| Crystal | Symmetry | System | Theory | Result | observed |
|---|---|---|---|---|---|
| PbSn4S5 | I4/mmm | +1.5% (001) biaxial strain | GGA-PBEsol | volume per atom 25 Å³ per atom | - |
| Cr6Fe6C | Fd-3m | - | GGA-PBE | largest atomic spin magnetic moment 1.060 μ_B | - |
| TaNb2N3 | P21/m | - | r²SCAN | unit-cell edge length a 5.486 Å; cell length b 3.070 Å; unit-cell parameter c 7.655 Å; mass per unit volume 10.54 g cm⁻³; nearest-neighbor distance averaged over all atoms 2.187 Å; lattice parameter β (conventional cell) 92.33 ° | - |
| fcc Pb | - | at a pressure of 3 GPa | LDA | density of states within about 0.2 eV of the Fermi energy 0.472 states/eV per atom; avg. Fermi velocity vF 14.78 10⁵ m/s; intraband plasma frequency ωp (isotropic average) 9.887 eV; direction-averaged ρλ 7.619 10⁻¹⁶ Ω m² | Pb (Fm-3m) at ambient pressure: plasma energy 7.36 eV (Drude fit by eye to infrared optical constants) |